Computed values

[DFT-HSE06] Ac4TeSeS4 (P-3m1): calculated band gap = 3.16 eV
[DFT-HSE06] orthorhombic OsSbP (Pmn21): calculated E_g^dir = 1.63 eV, bandgap calculated with spin–orbit coupling (SOC) = 0.86 eV
[DFT-r2SCAN] cubic Tb2MgS4 (Fd-3m): hydrogenic donor binding energy = 48.52 meV, hydrogenic donor radius = 11.8 Å, ε_static (point-charge screening) = 12.6
[the study of doping limits (r2SCAN, against HSE06's band edges)] cubic baria (F-43m): p-type dopability limit above the valence band edge = -0.07 eV, n-type Fermi-level pinning position below the conduction band edge = -1.02 eV
[DFT-r2SCAN] trigonal PtTh2N2 (P-3m1), neutral v_N: total magnetic moment change ΔM upon vacancy formation = 0.00 Bohr magnetons
[DFT-PBEsol] Zr (P63/mmc): mass per unit volume = 6.75 g/cc, decomposition energy (negative if stable) = 56 meV/atom, DOS at the Fermi level = 1.66 per eV per atom; vs experimental value: Zr (α, P63/mmc): density 6.5 g/cm³
[r2SCAN+rVV10] orthorhombic RbAgZrTeSe2 (Cmcm): formation energy from the elements = -1.11 eV atom⁻¹
[DFT-r2SCAN] CdCN2 (R-3m): mean atomic volume = 13.2 Å^3/atom; vs experimental value: volume 13.10 Å³/atom (diffraction)
[DFT-HSE06] orthorhombic Ba2(PO4)I (Pbca): calculated E_g^dir = 5.52 eV
[DFT-r2SCAN] monoclinic NaTa7Nb2C9 (P2/m): mass per unit volume = 11.68 g/cc, decomposition energy (negative if stable) = 99 meV/atom, atomization energy per atom = 7.82 eV atom⁻¹, DOS at the Fermi level = 0.27 per eV per atom
[DFT-r2SCAN] monoclinic Co4SiP3 (Pm): mean atomic volume = 11.3 Å^3/atom
[DFT-r2SCAN] hexagonal Pd5Te (P-62m): formation energy from the elements = -0.19 eV atom⁻¹